DFT results

formula	space group	case	method	remark	result	observed
Ba4HfSnRu2O12	R-3m	-	MACE-MPA-0 (machine-learned potential)	-	volume 15.0 Å³/atom	-
Sn4TiS7Se3	#156	-	MACE-MPA-0+D3(BJ) (machine-learned potential)	-	incompressibility 38 GPa	-
Ag2GeS3	#44	-	PET-OMAD-S (machine-learned potential)	-	volume 21.6 Å³/atom	Ag2GeS3 (Cmc21): volume 22.06 Å³/atom (diffraction)
Co5Hf4Y	#123	(110) slab, thickness t = 8.9 Å	HSE12s	-	magnetization M 0.44 Bohr magnetons per atom	-
Co2IrSc4	#166	neutral Co-on-Ir antisite defect, periodic cell with 28 atoms	r²SCAN	-	mean radial shift ⟨Δr⟩ of the defect's first neighbours (negative if inward) -0.027 angstrom; maximum host-atom displacement 0.050 angstrom	-
ZrIrGa5	P4/mmm	neutral Ir vacancy, 28-atom cell	mBEEF	-	electronic DOS in a window of about ±0.4 eV centered on the Fermi energy 0.349 states/eV per atom	-
Pd7CuAu	Cm	-	EAM (force field)	-	shear modulus (VRH average) 45.93 GPa; modulus of elasticity (Hill average) 127.1 GPa; maximum zone-centre vibrational frequency of the computational cell 194.9 1/cm; mixing enthalpy with respect to C2/m Pd7Cu2 and C2/m Pd7Au2 -7.814 meV/atom; Poisson's ratio from the Hill-averaged bulk and shear moduli 0.384; speed of sound (longitudinal, polycrystalline) 4.389 km s⁻¹	-
ZnNiCoTi	#119	(100) slab, thickness t = 3.8 Å	GGA-PBEsol	-	E_surf 2.28 J/m²	-
Bi2RuZr6	#157	Na atom occupying a Zr lattice site (14-fold site), substituted fraction x = 1/18	r²SCAN	-	lattice parameter along the a axis 7.931 angstrom; lattice parameter c 3.752 angstrom; average bond length at the dopant site (2 nearest neighbors) 2.944 angstrom; relative change in mean atomic volume 0.624 %	-
Ta2Zr	#194	(10-10) slab, thickness t = 14.4 Å	r²SCAN	-	E_surf 2.09 J/m²	-
WVGeSi3	#99	(110) slab, thickness t = 4.5 Å	GGA-PBEsol	-	E_surf 2.13 J/m²	-
Ti2CaSrO6	#121	-	r²SCAN	-	formation energy from the elements -3.48 eV per atom	-
Zn2Be2STe3	#115	Au atom occupying a Be lattice site, substituted fraction x = 1/8	BEEF-vdW	-	energy of substitution 1.25 eV	-
Ga10AgLa2	#12	neutral Ga monovacancy (site 3 of 4), periodic cell with 26 atoms	GGA-PBEsol	-	electronic DOS in a window of about ±0.4 eV centered on the Fermi energy 0.335 states/eV per atom	-
Ti3Fe8Al	P3m1	Mg substituting for Ti (next to 1 Al, 12 Fe and 3 Ti), 1 in 9	optPBE-vdW	doubtful: it includes the strain energy of another functional's geometry	energy of substitution 1.12 eV	-
Y2Pd6In	P-3m1	-	GGA-PBEsol	-	electronic DOS in a window of about ±0.4 eV centered on the Fermi energy 0.381 states/eV per atom; shear modulus (VRH average) 21.70 GPa; modulus of elasticity (Hill average) 61.60 GPa; c11 196.4 GPa; c12 91.08 GPa; c13 104.4 GPa	-